Computed values

Q: What does DFT-PBE give for Ta3Ni3B (tantalum nickel boride) (Fd-3m)?
A: The formation energy is -0.31 eV/atom.

Q: What does PET-OMAD-S (machine-learned potential) give for MgCo6Ge6 (magnesium cobalt germanide) (P6/mmm) ([11-20] axis strained uniaxially by +3.6%)?
A: The energy relative to the unstrained cell is 10.99 meV/atom and the uniaxial stress, positive in tension is 7.596 GPa.

Task: estimate the DFT-PBEsol result for NbWSi4 (P21/m) (+2.4% biaxial strain in the (001) plane, other dimensions held).
Answer: density of states within about 0.4 eV of the Fermi level 0.272 states/eV per atom, energy relative to the unstrained cell 25.41 meV/atom and mean in-plane stress, positive in tension 11.70 GPa

Q: What does DFT-PBEsol give for Cu (Fm-3m)?
A: The volume is 11.2 Å³/atom.
Experimentally, Cu (Fm-3m) has a volume of 11.79 Å³/atom (293 K, diffraction).

Q: What does MACE-MPA-0 (machine-learned potential) give for Sn2CGe (P-4m2)?
A: The volume is 22.3 Å³/atom.

Q: What does r2SCAN+rVV10 give for WVS2Se2 (P3m1) (+3% (0001) biaxial strain, out-of-plane dimension fixed)?
A: The magnetic moment is 0.17 μB/atom.

Task: estimate the DFT-r2SCAN result for tetragonal TiH2 (+0.8% (001) biaxial strain).
Answer: lowest optical phonon at the zone centre (negative if imaginary) 1064 cm⁻¹

Q: What does DFT-PBE give for CsTlI3 (cesium thallium iodide) (Pm-3m)?
A: The formation energy is -1.00 eV/atom.